| Formula | Space group | System | Functional | Remark | Result | measured |
|---|---|---|---|---|---|---|
| O6 Sn1 Sr2 Ti1 | P4/mmm, No. 123 | - | DFT-PBE | - | shear modulus (VRH average) 95.77 GPa; E_VRH 238.2 GPa; c11 288.5 GPa; c12 86.50 GPa; c13 87.44 GPa | - |
| Ag2 O6 Si1 Te1 | R3, No. 146 | ε_biax = +2.4% in the (0001) plane | PBE+D3 | doubtful: the gap is so narrow that the bands may be crossed or inverted | calculated direct gap E_g,dir 0.159 eV | - |
| full-Heusler TiCo2Sn | - | external pressure of 4.5 GPa | LAK | doubtful | density of states N(E) averaged over approximately E_F ± 0.2 eV 0.185 states/eV per atom | - |
| Ga3 In2 Sc3 | P-6m2, No. 187 | - | DFT (LDA) | - | ΔH_f -0.38 eV/atom | - |
| Li4CoAuIn2 | R3m | - | MACE-MPA-0 (machine-learned potential) | - | B_0 52 GPa | - |
| NiCu5 | C2/m | -2.25% biaxial strain in the (001) plane | DFT-PBEsol | - | density of states N(E) averaged over approximately E_F ± 0.2 eV 0.402 states/eV per atom; half-trace of the in-plane stress tensor (compression negative) -8.946 GPa | - |
| In2O3 | C2/m | +1% biaxial strain in the (100) plane | PET-OMAD-S+D3(BJ) (machine-learned potential) | - | atomic volume 13.1 Å³/atom | unstrained In2O3 (R-3c): volume 12.61 Å³/atom (diffraction) |
| Co1 Mn1 Ti2 | P4/mmm, No. 123 | - | DFT-PBE | - | density of states N(E) averaged over approximately E_F ± 0.2 eV 0.453 states/eV per atom; mean Fermi velocity ⟨v_F⟩ 2.606 10⁵ m/s | - |
| WP (tungsten monophosphide) | P6_3mc, No. 186 | - | SCAN | - | calculated band gap 0.00 eV | WP (B31, Pnma): band gap 0 eV (a metal, no gap) |
| Ga4 Pd4 Sr1 Zr1 | P4mm, No. 99 | - | DFT-PBE | - | density of states N(E) averaged over approximately E_F ± 0.2 eV 0.590 states/eV per atom | - |
| Bi2 Cl1 Dy1 O4 | P4/mmm, No. 123 | - | SevenNet-l3i5 (machine-learned potential) | - | atomic volume 17.2 Å³/atom | volume 16.52 Å³/atom (diffraction) |
| Cd2 S3 Zn1 | Imm2, No. 44 | - | DFT-r2SCAN | - | average electron effective mass 0.17 m0 | - |
| Ag1 Al1 Co1 | P3m1, No. 156 | - | EAM (force field) | - | atomic volume 14.9 Å³/atom | - |
| Ag1 Ga2 Ti1 | Fm-3m, No. 225 | lattice fixed to that of TiAgAl2 | AM05 | - | density of states N(E) averaged over approximately E_F ± 0.2 eV 0.914 states/eV per atom; mean Fermi velocity ⟨v_F⟩ 2.893 10⁵ m/s | - |
| MgCdS2 | R-3m | +1.5% biaxial strain in the (0001) plane | DFT (LDA) | - | calculated band gap 1.14 eV | - |
| Cs4 Ni1 Pd1 Sb4 | C2/m, No. 12 | - | WC | - | atomic volume 36.6 Å³/atom | - |